| compound | symmetry | system | observed | theory | remark | result |
|---|---|---|---|---|---|---|
| wurtzite BP | P63mc | - | BP (F-43m): band gap = 2.0 eV (300 K) | r2SCAN | - | calculated electronic band gap 1.2 eV |
| cubic WO3 | Pm-3m | biaxially strained by +1% in the (001) plane | unstrained WO3 (P21/c): volume = 13.24 Å³/atom (diffraction) | PBE | - | V/N 14 Å3/atom |
| cubic perovskite LiBaF3 | - | - | static permittivity = 11.71 (cubic) | r2SCAN | - | static εr 13 |
| PbSnAs2 | R3m | - | - | PBEsol | - | crystallographic density Dx 6.678 g/cm3; avg. NN distance rNN 2.728 Å; a 4.783 Å; mean distance between the tin site and the 4 closest atoms 2.744 Å |
| β-Zr2N2S | - | [1-100]–[11-20] shear strain: +0.75% | - | PBEsol | - | directional harmonic mean hole mass ⟨1/mh*⟩⁻¹ 0.447 m0 |
| tetragonal Y5Fe8Ni2 | I-4 | - | - | PBE | - | a 11.51 Å; c-axis length 7.274 Å |
| orthorhombic SnMoO4F2 | Pmmm | - | - | PET-OMAD-S (machine-learned potential) | - | V/N 15 Å3/atom |
| rhombohedral TiBiLa2O6 | R3 | - | - | PBEsol | - | largest on-site spin moment 0.242 μ_B |
| orthorhombic CaPbSn2O6 | Amm2 | - | - | PBE | - | V/N 14 Å3/atom |
| tetragonal Pb2ZrTiO6 | I4/m | - | - | HSE06 | - | calculated electronic band gap 3.4 eV |
| cubic TiS2 | Fm-3m | under 4 GPa pressure | - | GFN1-xTB (tight binding) | - | density of states at the Fermi energy 2.029 states/eV per atom; mean Fermi velocity ⟨vF⟩ 0.841 10⁵ m/s |
| Ti2Cd | I4/mmm | on the lattice of Hf2Cd | - | MACE-MPA-0 (machine-learned potential) | without LO-TO splitting | top zone-centre optical mode 231 1/cm |
| tetragonal MnIrGa2 | P4/mmm | uniaxial [100] strain of +1%, laterally clamped | - | PBEsol | - | D(E) averaged from about 0.2 eV below to about 0.2 eV above EF 0.393 states/eV per atom; mean Fermi velocity ⟨vF⟩ 5.549 10⁵ m/s; near-EF spin polarization -13.30 %; largest on-site spin moment 2.431 μ_B; strain energy 1.209 meV per atom; tension-positive uniaxial stress 2.932 GPa |
| rutile MgF2 | P42/mnm | - | volume = 10.73 Å³/atom (diffraction) | PET-OMat-S+D3(BJ) (machine-learned potential) | - | V/N 11 Å3/atom |
| tetragonal BAlN2 | P-4m2 | biaxially strained by -1.5% in the (001) plane | - | PBEsol | - | V/N 8 Å3/atom |
| monoclinic InCuBr3 | P21/c | - | - | PBEsol | - | crystallographic density Dx 5.642 g/cm3; avg. NN distance rNN 2.566 Å; a 4.021 Å; length of lattice vector b 13.35 Å; c-axis length 9.198 Å; β angle of the conventional unit cell 94.38 degrees |